First-principles data

We ran evGW@r²SCAN on Cr incorporated on the Pb sublattice in litharge (lead monoxide) (site fraction 1/16) and found that its calculated largest gap near E$_{F}$ is 0.725 eV and its calculated HOMO-LUMO gap is 0.725 eV. As measured, undoped PbO (tetragonal alpha-PbO, P4/nmm) has a band gap of 1.9 eV (optical measurement).

We ran HSE on a substitutional Se impurity (7-fold site) in α-elemental boron (R$\bar{3}$m, No. 166) (site fraction 1/48) and found that its calculated largest gap near E$_{F}$ is 0.894 eV and its calculated HOMO-LUMO gap is 0.000 eV. Experimentally, undoped B (phase not stated) has a band gap of 1.5 eV (300 K).

We ran GGA-PBEsol on CsNdHgSe$_{3}$ (Cmcm, No. 63) and found that its calculated largest gap near E$_{F}$ is 0.302 eV and its calculated HOMO-LUMO gap is 0.302 eV.

We ran PBEsol0 on Mo incorporated on the Ta sublattice in ScGe$_{2}$TaO$_{8}$ (I$\bar{4}$, No. 82) (site fraction 1/4) and found that its calculated largest gap near E$_{F}$ is 3.559 eV, its calculated HOMO-LUMO gap is 3.559 eV, its net spin magnetic moment per cell is 1 μB and its largest local magnetic moment (spin contribution) is 0.677 μB.

When stannite Cu2CdSnS4 (I-42m) is calculated with HSE (remark: doubtful), the calculated largest gap near E$_{F}$ is 1.155 eV. In experiments on it, the band gap is 1.4 eV (tetragonal).

We ran HSE on neutral antisite Zn on the Mg sublattice in MgZn$_{2}$O$_{3}$ (P$\bar{3}$m1, No. 164) (periodic cell with 48 atoms) and found that its calculated largest gap near E$_{F}$ is 3.372 eV and its calculated HOMO-LUMO gap is 3.372 eV. In experiments on MgZn2O3 (alloy, P63mc), the band gap is 3.99 eV (film, optical transmission).

We ran r²SCAN+rVV10 on NiPbF$_{6}$ (R$\bar{3}$, No. 148) and found that its calculated largest gap near E$_{F}$ is 1.016 eV and its calculated HOMO-LUMO gap is 1.016 eV.

When Au incorporated on the Mo sublattice in strontium molybdate(VI) (C2/c, No. 15) (site fraction 1/4) is calculated with HSE (remark: doubtful: two programs disagree under PBEsol), the calculated largest gap near E$_{F}$ is 1.490 eV.

We ran HSE on Ba incorporated on the Sr sublattice in SrZnF$_{4}$ (C2/c, No. 15) (site fraction 1/4) and found that its calculated largest gap near E$_{F}$ is 7.499 eV and its calculated HOMO-LUMO gap is 7.499 eV.

When Ba$_{3}$Mg$_{2}$Cu$_{2}$Sb$_{4}$ (P$\bar{3}$m1, No. 164) is calculated with DSH, the calculated largest gap near E$_{F}$ is 0.790 eV and the calculated HOMO-LUMO gap is 0.790 eV.

When sodalite-type zinc(II) oxide is calculated with HSE, the calculated largest gap near E$_{F}$ is 2.671 eV and the calculated HOMO-LUMO gap is 2.671 eV. In the lab, ZnO (hexagonal) shows a band gap of 3.3 eV (298 K, direct, approximate).

We ran r²SCAN+D4 on Mg$_{2}$ZnO$_{3}$ (Ama2, No. 40) and found that its calculated largest gap near E$_{F}$ is 2.422 eV and its calculated HOMO-LUMO gap is 2.422 eV.

When a neutral Cr vacancy in HCrO2 (Cc) (32-atom cell) is calculated with HSE, the calculated largest gap near E$_{F}$ is 0.951 eV, the calculated HOMO-LUMO gap is 0.708 eV, the net spin magnetic moment per cell is 2 μB and the largest local magnetic moment (spin contribution) is 2.531 μB. Measurements on HCrO2 (phase not stated) find an optical gap of 3.0 eV (n-type inner layer of passive film on Cr, pH 8.5 buffer, photocurrent spectroscopy).

We ran HSE on F incorporated on the O sublattice (site 3 of 9) in La$_{3}$YSc$_{2}$O$_{9}$ (Cm, No. 8) (site fraction 1/27) and found that its calculated largest gap near E$_{F}$ is 4.264 eV, its calculated HOMO-LUMO gap is 0.228 eV, its net spin magnetic moment per cell is 1 μB and its largest local magnetic moment (spin contribution) is 0.059 μB.

When Si incorporated on the As sublattice (site 1 of 4) in InAl$_{5}$P$_{2}$As$_{4}$ (P1, No. 1) (site fraction 1/8) is calculated with r²SCAN, the calculated largest gap near E$_{F}$ is 1.449 eV and the calculated HOMO-LUMO gap is 0.000 eV.

We ran HSE on the neutral Sc vacancy in YScAlInN$_{4}$ (P2/m, No. 10) (periodic cell with 32 atoms) and found that its calculated largest gap near E$_{F}$ is 1.461 eV, its calculated HOMO-LUMO gap is 0.000 eV, its net spin magnetic moment per cell is 3 μB and its largest local magnetic moment (spin contribution) is 0.349 μB.

We ran HSE on ordered Cs$_{0.5}$Rb$_{0.5}$NaSe (P4mm, No. 99) and found that its calculated largest gap near E$_{F}$ is 2.886 eV and its calculated HOMO-LUMO gap is 2.886 eV.

We ran HSE on Zn incorporated on the Ag sublattice (site 1 of 2) in Ag$_{2}$SiS$_{3}$ (Cc, No. 9) (site fraction 1/12) and found that its calculated largest gap near E$_{F}$ is 1.138 eV, its calculated HOMO-LUMO gap is 0.748 eV, its net spin magnetic moment per cell is 0.997 μB and its largest local magnetic moment (spin contribution) is 0.217 μB.

When a neutral native Rb interstitial in RbFeGaF$_{6}$ (P312, No. 149) (periodic cell with 27 atoms) is calculated with CAM-B3LYP (remark: doubtful: the moment doesn't fit the electron count, so bands are partly filled on this k-mesh), the calculated largest gap near E$_{F}$ is 4.642 eV, the calculated HOMO-LUMO gap is 0.000 eV, the net spin magnetic moment per cell is 11.25 μB and the largest local magnetic moment (spin contribution) is 3.625 μB.

We ran r²SCAN on neutral antisite Ti on the Hf sublattice (site 2 of 4) in a sheet of ordered Hf$_{0.8}$Ti$_{0.2}$S$_{0.2}$Se$_{1.8}$ (periodic cell with 30 atoms) and found that its calculated largest gap near E$_{F}$ is 0.617 eV and its calculated HOMO-LUMO gap is 0.617 eV.

We ran r²SCAN on Ba2Ca2PBiO (I4mm) and found that its calculated largest gap near E$_{F}$ is 0.668 eV and its calculated HOMO-LUMO gap is 0.668 eV.

When As incorporated on the N sublattice (site 2 of 3) in GaAl$_{5}$N$_{5}$P (R3, No. 146) (site fraction 1/10) is calculated with r²SCAN0, the calculated largest gap near E$_{F}$ is 3.075 eV and the calculated HOMO-LUMO gap is 3.075 eV.

We ran vdW-DF-cx on Cl incorporated on the O sublattice (site 2 of 3) in zinc tantalate (Imm2, No. 44) (site fraction 1/24) and found that its calculated largest gap near E$_{F}$ is 2.804 eV and its calculated HOMO-LUMO gap is 0.000 eV. Measurements on undoped ZnTa2O6 (Pbcn) find a band gap of 4.36 eV.

When Pb incorporated on the Ag sublattice in Ag$_{2}$GeS$_{3}$ (Cm, No. 8) (site fraction 1/12) is calculated with GGA-PBEsol, the calculated largest gap near E$_{F}$ is 0.306 eV and the calculated HOMO-LUMO gap is 0.000 eV. Experiment gives undoped Ag2GeS3 (Cmc21) a band gap of 1.98 eV (optical absorption edge).